First-principles data

MnLiF3 [Pccn, no. 56]; HSE06 hybrid DFT; calculated band gap 4.90 eV
Ge2Sc2Te5 [P-3m1, no. 164]; GW (G0W0 from PBE); calculated band gap 1.00 eV
GaBaLiP2 [I-4m2, no. 119]; DFT (PBEsol); calculated band gap 0.38 eV
lithia (Li2O) [Fm-3m, no. 225], -2% biaxial strain in the (111) plane; GW (G0W0 from PBE); calculated band gap 7.38 eV; vs experimental value: unstrained Li2O (Fm-3m): band gap = 8.0 eV (single crystal)
Pb2LiO6I [Fm-3m, no. 225], +1.5% biaxial strain in the (111) plane; DFT (PBE); calculated band gap 2.27 eV
InGaAl2P4 [P3m1], -1.5% biaxial strain in the (0001) plane; GW (G0W0 from PBE); calculated band gap 1.81 eV
AlNi4Ti [F-43m, no. 216], -2.4% biaxial strain in the (001) plane; r2SCAN meta-GGA; calculated band gap 0.00 eV
CoAl2Ru [Fm-3m, no. 225]; DFT (PBEsol); calculated band gap 0.00 eV
Ca4PI5 [I4/mmm, no. 139]; HSE06@PBE; calculated band gap 2.99 eV
hexagonal lanthanum(III) chloride, -2.4% biaxial strain in the (0001) plane, other dimensions held; HSE06 hybrid DFT; calculated band gap 5.72 eV; vs experimental value: unstrained LaCl3 (P63/m): band gap = 7.0 eV
RuHgP2 [R3m, no. 160], at 3 GPa; r2SCAN meta-GGA; calculated band gap 0.00 eV
WSSe [P-3m1, no. 164], +2.4% biaxial strain in the (0001) plane; HSE06@PBE; calculated band gap 1.14 eV; vs experimental value: WSSe (P3m1): optical gap = 1.84 eV (film, 1 layer, photoluminescence band centre)
rock-salt cadmium sulphide [Fm-3m, no. 225]; HSEsol; calculated band gap 1.11 eV; vs experimental value: CdS (phase not stated): band gap = 2.42 eV (direct, bulk)
Cr3S4, isolated sheet; WC; calculated band gap 0.00 eV
ordered Mg0.5Zn0.5O [P3m1, no. 156], +2% biaxial strain in the (0001) plane; PBE0@PBE; calculated band gap 4.16 eV; vs experimental value: Mg0.5Zn0.5O (alloy): band gap = 4.5 eV (film)
cubic double perovskite strontium chromium rhenium oxide, -1.5% biaxial strain in the (111) plane; DFT (PBE) (remark: doubtful); calculated band gap 0.00 eV; vs experimental value: Sr2CrReO6 (Fm-3m): band gap = 0.21 eV (film, optical absorption and electrical transport)